At the optB88-vdW level, monoclinic O₆Si₂Sn (C2) (+1.5% biaxial strain in the (001) plane) shows a volume of 14.0 Å³ per atom.
In experiments on O5V2 (Pmmn), the volume is 12.80 Å³/atom (292 K, diffraction). At the PET-OMAD-S+D3(BJ) (machine-learned potential) level, orthorhombic O₅V₂ (Pmmn) shows a volume of 12.1 Å³ per atom.
According to PBE+U, orthorhombic Ba₂O₆TiZr (Amm2) (+2.25% shear strain between [010] and [100]) has a me* of 0.67 m0.
Measurements on unstrained BN (hexagonal, P63/mmc) find a band gap of 6.4 eV (approximate). At the HSE06@PBE level, h-BN (P6₃/mmc) (+1.5% uniaxial strain along [0001], other dimensions held) shows a theoretical band gap of 4.87 eV.
According to EAM (force field), tetragonal AgAlCoCu (I-4m2) has a VRH shear modulus G of 38.15 GPa, a Young's modulus E in the Hill approximation of 104.1 GPa, a Voigt-Reuss-Hill Poisson ratio ν_VRH of 0.364, a longitudinal acoustic velocity (polycrystalline average) of 4.913 km/s, a S-wave velocity of the polycrystalline material of 2.271 km/s and a Debye temperature derived from elastic moduli of 312.8 K.
According to revPBE+D3, rhombohedral GaInPSb (R3m) has a volume of 27.5 Å³ per atom.
At the MACE-MPA-0 (machine-learned potential) level, hexagonal Mg₁₄NaTa (P-6m2) shows a ΔHf of 0.14 eV per atom.
According to vdW-DF-cx, 1T-Te₂V has a density of states N(E) averaged over approximately EF ± 0.2 eV of 0.679 states/eV per atom, a mean Fermi velocity ⟨vF⟩ of 3.128 10⁵ m/s, a spin polarisation of the electronic states near the Fermi level of 5.76 % and a largest local magnetic moment (spin contribution) of 0.842 μB.
According to DFT (PBE), tetragonal GaN₃Sc₂ (I4/mmm) has an elastic tensor component C33 of 328.2 GPa and an elastic tensor component C44 of 151.1 GPa.
According to DFT (PBEsol), an atomically thin sheet of Cl₂Co (remark: without LO-TO splitting) has a highest Γ-point phonon frequency of 272 1/cm.
At the RPBE level, Ge3N4 (I-43d) shows a theoretical band gap of 2.03 eV.
According to PET-OMat-S (machine-learned potential), GeMnO₃ ilmenite (-1% uniaxial strain along [0001]) has a ΔE vs. the undeformed cell of 0.675 meV per atom and a uniaxial stress (+ tensile, − compressive) of -1.965 GPa.
At the DFT (PBEsol) level, monoclinic Bi₂Na₃ (C2/c) shows a density of states N(E) averaged over approximately EF ± 0.2 eV of 0.293 states/eV per atom.
At the DFT (PBEsol) level, orthorhombic KOSeTi (Pmm2) shows a longest O bond length in the first coordination shell of 1.914 Å.
According to DFT (PBEsol), ZrSi2O6 (C222) (at 1.5 GPa) has a volume of 16.9 Å³ per atom.
In the lab, Ta2O5 (orthorhombic) at ambient pressure shows a density of 8.02 g/cm³ (theoretical density). According to DFT (PBEsol), Ta2O5 (I4/mmm) (at 2 GPa) has a lattice constant a of 5.241 Å, a cell length c of 9.500 Å, a calculated density of 5.625 g/cc, an average distance from each atom to its closest neighbor of 1.901 Å, a shortest O–X distance (X in the first shell) of 1.877 Å and a longest O bond length in the first coordination shell of 1.919 Å.
According to DFT (PBEsol), orthorhombic BaO₃SrZn (Imm2) has a ΔHf of -2.21 eV per atom.
According to SevenNet-0+D3(BJ) (machine-learned potential), rhombohedral SbScSe₂Te (R3m) has a softest optical mode frequency at q = 0 (negative if unstable) of 48.86 1/cm.
According to DFT (PBE), B4 MgO (+1.5% biaxial strain in the (0001) plane) has a lattice strain perpendicular to the (0001) planes of -2.559 %.
At the r2SCAN meta-GGA level, SiGeO4 (P21/c) (+0.75% biaxial strain in the (001) plane) shows a longest O bond length in the first coordination shell of 1.902 Å and a lattice strain perpendicular to the (001) planes of -0.403 %.
At the WC level, orthorhombic N₂VW (Pmm2) (+1.6% biaxial strain in the (001) plane) shows a density of states N(E) averaged over approximately EF ± 0.2 eV of 0.481 states/eV per atom.
According to DFT (PBEsol), orthorhombic As₃Ga₃In₂P₂ (Imm2) (-1.5% uniaxial strain along [001]) has a me* of 0.03 m0.
According to PET-OMAD-S (machine-learned potential), an atomically thin sheet of BrMg₂P has a softest optical mode frequency at q = 0 (negative if unstable) of 46.97 1/cm.
In experiments on FNa (Fm-3m), the band gap is 11.0 eV. At the PBE0@PBE level, rock-salt FNa (Fm-3m) shows a theoretical minimum direct band gap of 9.020 eV.
At the DFT (PBEsol) level, hexagonal RbTe₂Tl (P6₃/mmc) shows a calculated density of 6.227 g/cc, an average distance from each atom to its closest neighbor of 3.210 Å, a lattice constant a of 4.425 Å, a cell length c of 17.14 Å and a mean distance d_avg of the 6 nearest atoms from the Tl site of 3.069 Å.
According to DFT (PBEsol), tetragonal Cr₂In (I4/mmm) has a ΔHf of 0.27 eV per atom.
At the GW (G0W0 from PBE) level, tetragonal CaF₄Sr (P4/mmm) shows a theoretical minimum direct band gap of 10.31 eV.
At the DFT (PBE) level, tetragonal AgIn₂ (I4/mcm) (on the lattice of NiIn2) (remark: doubtful) shows a density of states N(E) averaged over approximately EF ± 0.2 eV of 0.354 states/eV per atom.
According to DFT (PBEsol), orthorhombic AgAl₄Co₂Ni (Pmmm) (-0.5% uniaxial strain along [100]) has a longest Al bond length in the first coordination shell of 3.043 Å and a strain averaged over the two transverse directions of 0.197 %.
According to GFN1-xTB (tight binding), Si3Ge2Sn (P3m1) (+2.25% uniaxial strain along [1-100]) has a ΔE vs. the undeformed cell of 2.951 meV per atom and a uniaxial stress (+ tensile, − compressive) of 1.832 GPa.
At the MACE-MPA-0 (machine-learned potential) level, hexagonal Ge (P6₃/mmc) shows a softest optical mode frequency at q = 0 (negative if unstable) of -35.23 1/cm.
At the DFT (PBEsol) level, monoclinic CO₆Sn₂ (C2) shows a bulk modulus of 32 GPa.